{"compound": "cubic Rb₂TeI₆", "method": "hybrid DFT (HSE06)", "theoretical E_g^dir [eV]": 2.18}
{"compound": "NaVTeO₆", "space_group": "P3, trigonal", "method": "r²SCAN, under hydrostatic pressure", "bulk modulus under hydrostatic pressure [GPa]": 45}
{"compound": "Nd3Cu3Sb4", "space_group": "I-43d", "method": "r²SCAN+rVV10", "remark": "4f moments left out", "magnetization M [μB per atom]": 0.0}
{"compound": "CuCo₂FeS₄", "space_group": "C2, monoclinic", "system": "transition: Néel", "method": "r²SCAN linear response", "mean-field Néel temperature T_N from linear-response theory [K]": 882, "Weiss constant θ from linear-response J_ij [K]": -948, "linear-response magnon bandwidth W [meV]": 144, "spin-wave speed c from linear-response exchange parameters [km s⁻¹]": 36.4}
{"compound": "Ba₂MgBi₆", "space_group": "Fm3̄m, cubic", "method": "r²SCAN+rVV10", "atomic volume [Å3/atom]": 34}
{"compound": "PbPtO₄", "space_group": "P2₁/m, monoclinic", "method": "hybrid DFT (HSE06)", "formation energy [eV/atom]": -0.6}
{"compound": "TlReF₆", "space_group": "R3̄m, rhombohedral", "method": "DFT (r2SCAN)", "remark": "the magnetic order is undecided", "magnetization M [μB per atom]": 0.2}
{"compound": "LiAg₂F₆", "space_group": "Pc, monoclinic", "method": "DFT (r2SCAN)", "maximum magnetic moment on an individual atom [μB]": 0.41, "magnetisation μ_0M [T]": 0.00, "E(lowest non-FM order) − E(FM) [meV per magnetic atom]": -2.5}
{"compound": "PNCl₂", "space_group": "Pna2₁, orthorhombic", "lab value": "PNCl2 (Pnma): volume 22.48 Å³/atom (120 K, diffraction)", "method": "rev-vdW-DF2", "atomic volume [Å3/atom]": 22}
{"compound": "KMn₂F₆", "space_group": "Fm3̄m, cubic", "method": "DFT (PBE)", "magnetization M [μB per atom]": 1.0}
{"compound": "TiFeRu₄Al₂", "space_group": "I4₁/amd, tetragonal", "method": "DFT (r2SCAN)", "maximum magnetic moment on an individual atom [μB]": 2.89, "magnetisation μ_0M [T]": 0.00, "Fermi-level spin polarization magnitude [%]": 0.0, "E(lowest non-FM order) − E(FM) [meV per magnetic atom]": -63}
{"compound": "Zn3SiAs2Te2", "space_group": "P-4m2", "method": "r²SCAN+rVV10", "theoretical electronic band gap [eV]": 0.3}
{"compound": "FeCl₃", "space_group": "Pnma, orthorhombic", "lab value": "FeCl3 (rhombohedral): ordered moment 4.3 μB (for Fe, neutron diffraction)", "method": "r²SCAN+rVV10", "maximum magnetic moment on an individual atom [μB]": 3.78, "magnetisation μ_0M [T]": 0.00, "E(lowest non-FM order) − E(FM) [meV per magnetic atom]": -15}
{"compound": "NiHg₂", "space_group": "P4/mmm, tetragonal", "method": "DFT (r2SCAN)", "bulk modulus [GPa]": 90}
{"compound": "La₂NiCoO₆", "space_group": "P2₁/c, monoclinic", "method": "r²SCAN+U", "magnetization M [μB per atom]": 0.3}
{"compound": "CaCo₂Zn₂", "space_group": "I4/mmm, tetragonal", "method": "DFT (r2SCAN)", "formation energy [eV/atom]": 0.1}